DFT results

With hybrid DFT (HSE06), we obtain for AlMgLa3SrO8 (space group Amm2, orthorhombic) a computed bandgap of 4.17 eV.
With r2SCAN+rVV10, we obtain for bismuthinite (bismuth sulfide) a CB effective mass m_n* within the layers of 0.69 m_e, an electron effective mass for density of states calculations of 0.79 m_e, a N_C (300 K) of 1.8e+19 per cm³, an energy separation to the next conduction band of 0.19 eV, an effective mass of holes of 1.4 m_e and a hole effective mass parallel to the layers of 1.2 m_e.
Calculations on BaCuAlGe2 (space group I-4m2) with DFT (r2SCAN) yield a reflection dip wavelength λ_dip of 570 nm and a reflectance at the dip minimum of 48 %.
With DFT (r2SCAN), we obtain for MgSiTeO6 (space group P-31c) a number of 2p electrons per oxygen atom in filled states of 5.1 and a barycentre of the filled part of the O 2p band referenced to the valence band edge E_v of -2.63 eV.
Calculations on tungsten diselenide (space group P-6m2, hexagonal) with hybrid DFT (HSE06) yield a computed E_g (direct) of 1.96 eV, a computed energy gap including spin-orbit interaction of 1.42 eV and a computed spin-orbit-corrected direct band-gap energy of 1.62 eV. Experimentally, WSe2 (P-6m2) has an optical gap of 1.67 eV (film, 1 layer, photoluminescence). Experimentally, WSe2 (P63/mmc) has a smallest direct gap of 1.69 eV (as the energy of the A exciton, extrapolated to 0 K, by reflectance contrast spectroscopy, on a flake 20 nm thick).
With r2SCAN+rVV10, we obtain for ZrIn2CsCl8 (space group P-1, triclinic) a mean Bader atomic volume of cesium of 37.5 Å^3, a mean Bader atomic volume of indium of 23.4 Å^3, a mean Bader atomic volume of zirconium of 11.7 Å^3 and a mean Bader atomic volume of chlorine of 31.6 Å^3.
Calculations on CaZnS2O8 (space group C2/m, monoclinic) with r2SCAN shifted to the HSE06 gap yield an absorption threshold for vertical transitions at α = 1 μm⁻¹ of 8.07 eV, a computed absorption threshold measured from the band-gap energy of 0.98 eV, an absorption threshold for vertical transitions at α = 10 μm⁻¹ of 8.49 eV, a 589 nm absorption coefficient due to k-conserving transitions of 0.00 per μm and a limiting efficiency of a 0.5-micrometre-thick solar cell based on the direct absorption spectrum of 0.0 %.
Calculations on RhMnTe4 (space group P2/m, monoclinic) with r2SCAN+rVV10 yield an elastic stiffness constant C46 of -9.2 GPa.
With DFT (r2SCAN), we obtain for Au2Pd8Ta (space group C2/m, monoclinic) a bare conduction-electron plasma energy E_p of 3.40 eV, an unscreened plasma energy (minimum over polarisation directions) of 2.78 eV, a plasmonic FOM (−Re ε/Im ε) at 633 nm of 0.34, a solar absorptance of an opaque sample of 34 %, a fraction of daylight transmitted by a 10-nm-thick film of 17 % and a spectral width of the hyperbolic regime of 0.00 eV.
Calculations on PtRhNb (space group Cmcm, orthorhombic) with DFT (r2SCAN) yield an atomic volume of 15.5 Å³ per atom.
Calculations on FeTi2O5 (space group Cmcm) with r2SCAN+U yield an enthalpy of formation of -2.86 eV atom⁻¹.
Calculations on ZnPtZr2 (space group Amm2, orthorhombic) with DFT (r2SCAN) yield a mean net atomic charge of Zr from Bader analysis of 1.54 e, a mean net atomic charge of Pt from Bader analysis of -2.04 e and a mean net atomic charge of Zn from Bader analysis of -1.03 e.
With DFT (r2SCAN), we obtain for AuAg3La3 (space group Imm2, orthorhombic) a mean net atomic charge of La from Bader analysis of 1.33 e, a mean net atomic charge of Ag from Bader analysis of -0.94 e and a mean net atomic charge of Au from Bader analysis of -1.19 e.
Calculations on Ir3Nd2Ge5 (space group Ibam, orthorhombic) with DFT (r2SCAN) yield a worst-axis ρ_0λ of 34.0 ×10⁻¹⁶ Ω m².
Calculations on Ga2La3Si4 (space group C2/m, monoclinic) with DFT (r2SCAN) yield a mean Bader atomic volume of lanthanum of 23.2 Å^3, a mean Bader atomic volume of gallium of 20.6 Å^3 and a mean Bader atomic volume of silicon of 22.5 Å^3.
Calculations on NiBa2N2 (space group I4/mmm, tetragonal) with DFT (r2SCAN) yield an elastic stiffness constant C11 of 103 GPa, an elastic stiffness constant C12 of 38.3 GPa, an elastic stiffness constant C13 of 43.8 GPa, an elastic stiffness constant C33 of 128 GPa, an elastic stiffness constant C44 of 16.6 GPa and an elastic stiffness constant C66 of 39.2 GPa.